First-principles data

ScGaN2 (R-3m) by MACE-MPA-0 (machine-learned potential) -> single-crystal elastic constant C44 80.67 GPa, Poisson's ratio from the Hill-averaged bulk and shear moduli 0.292, vL (polycrystal) 7.547 km/s, transverse sound velocity vt of the polycrystalline aggregate 4.087 km/s, Debye temperature (elastic) 619.2 K
NiAs2O6 (P-31m, #162) by r2SCAN+rVV10 -> single-crystal elastic constant C44 77.65 GPa, largest on-site spin moment 1.728 Bohr magnetons, Poisson's ratio from the Hill-averaged bulk and shear moduli 0.269, vL (polycrystal) 7.420 km/s, transverse sound velocity vt of the polycrystalline aggregate 4.172 km/s, Debye temperature (elastic) 650.0 K; vs measured: ordered moment 2.11 μB (for Ni, neutron powder diffraction)
Hf3Si3N8 (P-6, #174) by PET-OMat-S (machine-learned potential) -> single-crystal elastic constant C44 37.08 GPa, Poisson's ratio from the Hill-averaged bulk and shear moduli 0.371, vL (polycrystal) 5.768 km/s, transverse sound velocity vt of the polycrystalline aggregate 2.610 km/s, Debye temperature (elastic) 366.5 K
CdSn2SSe2 (P3m1, #156) by PBEsol -> single-crystal elastic constant C44 30.93 GPa, Poisson's ratio from the Hill-averaged bulk and shear moduli 0.325, vL (polycrystal) 3.934 km/s, transverse sound velocity vt of the polycrystalline aggregate 2.003 km/s, Debye temperature (elastic) 231.2 K
L10 PdFe by CHGNet 0.3.0 (machine-learned potential) (remark: doubtful: it relaxed to a cell whose proportions differ from the given one's by over 8%) -> single-crystal elastic constant C44 33.39 GPa, Poisson's ratio from the Hill-averaged bulk and shear moduli 0.426, vL (polycrystal) 3.874 km/s, transverse sound velocity vt of the polycrystalline aggregate 1.395 km/s, Debye temperature (elastic) 196.3 K
Cu2SiO4 (I41/amd, #141) by MACE-MPA-0 (machine-learned potential) (remark: doubtful: it relaxed to a cell whose proportions differ from the given one's by over 8%) -> single-crystal elastic constant C44 29.21 GPa, Poisson's ratio from the Hill-averaged bulk and shear moduli 0.310, vL (polycrystal) 5.605 km/s, transverse sound velocity vt of the polycrystalline aggregate 2.940 km/s, Debye temperature (elastic) 431.4 K
In4Ga4S3Se5 (P3m1, #156) by PET-OMat-S+D3(BJ) (machine-learned potential) -> single-crystal elastic constant C44 8.72 GPa, Poisson's ratio from the Hill-averaged bulk and shear moduli 0.267
NiCuAl2 (P-6m2, #187) by EAM (force field) (remark: doubtful: it relaxed to a cell whose proportions differ from the given one's by over 8%) -> single-crystal elastic constant C44 18.99 GPa, Poisson's ratio from the Hill-averaged bulk and shear moduli 0.357, vL (polycrystal) 4.486 km/s, transverse sound velocity vt of the polycrystalline aggregate 2.115 km/s, Debye temperature (elastic) 293.6 K
SnSi7 (P-4m2, #115), in the unit cell of GeSi7 by PET-OMat-S (machine-learned potential) -> single-crystal elastic constant C44 59.92 GPa, Poisson's ratio from the Hill-averaged bulk and shear moduli 0.287, vL (polycrystal) 7.243 km/s, transverse sound velocity vt of the polycrystalline aggregate 3.958 km/s, Debye temperature (elastic) 478.0 K
Ge4C (I-4m2, #119) by GFN1-xTB (tight binding) -> single-crystal elastic constant C44 44.90 GPa, Poisson's ratio from the Hill-averaged bulk and shear moduli 0.293, theoretical Vickers hardness (Hv, empirical model) 6.622 GPa, vL (polycrystal) 5.354 km/s, transverse sound velocity vt of the polycrystalline aggregate 2.897 km/s, Debye temperature (elastic) 359.3 K
rhombohedral perovskite KNbO3 by MACE-MPA-0 (machine-learned potential) -> single-crystal elastic constant C44 25.88 GPa, Poisson's ratio from the Hill-averaged bulk and shear moduli 0.361, vL (polycrystal) 5.549 km/s, transverse sound velocity vt of the polycrystalline aggregate 2.589 km/s, Debye temperature (elastic) 362.5 K
YIn2N3 (P-3m1) by PET-MAD-S 1.6 (machine-learned potential) -> single-crystal elastic constant C44 81.99 GPa, Poisson's ratio from the Hill-averaged bulk and shear moduli 0.259, vL (polycrystal) 6.245 km/s, transverse sound velocity vt of the polycrystalline aggregate 3.562 km/s, Debye temperature (elastic) 499.1 K